Calculated properties

AM05 gives tetragonal KLaSe6Zr2 [#123] (at 6 gigapascals) a computed band-gap energy of 0.00 eV.
In experiments on CSi (3-layer polytype, F-43m), the highest zone-centre phonon is 795 cm⁻¹ (Raman). DFT-LDA gives rhombohedral CSi [#166] (remark: without LO-TO splitting) a top zone-centre optical mode of 922 cm⁻¹.
DFT (PBEsol) gives tetragonal Al7Cu2Ru5 [#123] (ε_biax = +1.6% in the (001) plane) an E_strain of 6.684 meV atom⁻¹ and a direction-averaged in-plane stress σip (positive for tension) of 5.163 GPa.
DFT (PBEsol) gives rhombohedral C3Sn2Zn2 [#160] (cell parameters taken from Zn2Ge2C3) an electronic DOS in a window of about ±0.2 eV centered on the Fermi energy of 0.154 states/eV per atom.
DFT (PBEsol) gives huebnerite MnO4W (ε_biax = +4.5% in the (100) plane) a magnetic moment of 0.83 μB per atom.
DFT (PBEsol) predicts that Mn3PdFe3 [R3] (remark: doubtful) has a computed band-gap energy of 0.00 eV.
In the lab, NaNiO2 (monoclinic low-temperature form, C2/m) shows a density of 4.72 g/cm³. DFT (PBEsol) predicts that monoclinic NaNiO2 [#14] has a cell length a of 5.403 angstrom, a unit-cell edge length b of 3.006 angstrom, a lattice constant c of 5.036 angstrom, a theoretical density of 4.824 g cm⁻³, a ⟨dNN⟩ of 2.001 angstrom and an angle between the a and c axes of the conventional cell of 106.9 deg.
DFT (PBEsol) predicts that orthorhombic Al3As2P [#44] has a computed min. direct gap of 1.460 eV.
DFT (PBE) gives orthorhombic Co2Fe4Mn [#42] (ε_biax = -0.8% in the (001) plane) a magnetic moment of 2.01 μB per atom.
HSE06@PBE gives monoclinic Al2Ga3InP6 [#8] (ε_biax = +2.4% in the (100) plane) a computed band-gap energy of 1.79 eV.
DFT (PBEsol) gives orthorhombic NiPtSi2 [#31] an electronic DOS in a window of about ±0.2 eV centered on the Fermi energy of 0.280 states/eV per atom.
GLLB-SC gives tetragonal zircon BiVO4 [I41/amd] (+2.4% uniaxial strain along [110]) a harmonic average of the effective mass of holes over crystal directions of 0.909 m0.